DFT results

Formula, Symmetry, Theory, Volume [Å³ per atom], expt.
SrZnCr2O8, R-3, r²SCAN, 12.4, -
Mn2AlB2 (manganese aluminum boride), P4/mbm, r²SCAN, 8.8, Mn2AlB2 (Cmmm): volume 9.35 Å³/atom (diffraction)
C8H20NiO4P2S4, P21/c, r2SCAN+rVV10, 10.7, -
FN2Rb2, C2/m, r²SCAN, 21.9, -
Na3Sc2USe6, C2/m, r²SCAN, 24.5, -
Ga3Pt4Sr2Y, P-4m2, r²SCAN, 21.2, -
Fe3MnSi4, R3, r²SCAN, 11.1, -
GeNi6Zr2, P-3m1, r²SCAN, 13.3, -
As4Ni2Pd2TiZr2, Pm, r²SCAN, 16.7, -
Mg2Pd2Zn3, C2/m, r²SCAN, 16.2, -
Fe4Ge2Zr3, P-62m, r²SCAN, 16.1, -
IrPdZn5, P4/mmm, r²SCAN, 15.1, -
CsH2, C2/m, r²SCAN, 25.9, -
Co3Cu2MnO8, P4332, r2SCAN+U, 9.5, -
CsW(PO4)2, C2/m, r2SCAN+U, 16.2, -
Li2MnZrS4, P2/m, r²SCAN, 17.9, -
Cu2Ge4TaTi, P4mm, r²SCAN, 14.9, -
Co2GaLu6, Immm, r²SCAN, 22.1, -
CdCsSb, P4/nmm, r2SCAN+rVV10, 35.8, -
H2K2Po, C2/c, r2SCAN+rVV10, 28.5, -
CoSi2Tb, Cmcm, r²SCAN, 16.1, volume 16.27 Å³/atom (diffraction)
Mn2Si, Pnma, r²SCAN, 12.4, -
Ni5VZn4, P4/mmm, r²SCAN, 11.6, -
C15H14FeO4, Cc, r2SCAN+rVV10, 8.9, -
ZnBr2·2H2O, Immm, r2SCAN+rVV10, 15.1, volume 15.95 Å³/atom (diffraction)
Al2Ni2Zn, P4/mbm, r²SCAN, 12.7, -
C23H15NO, P-1, r2SCAN+rVV10, 9.2, -
CMo3Zn3, Fd-3m, r²SCAN, 12.9, -
B2Fe5SiTa2, P4/mbm, r²SCAN, 10.5, -
AgPdO(PO4), P-1, r²SCAN, 11.8, -
AuGaLa, Pnma, r²SCAN, 23.3, -
Ag3CuF6, R-3, r²SCAN, 14.5, -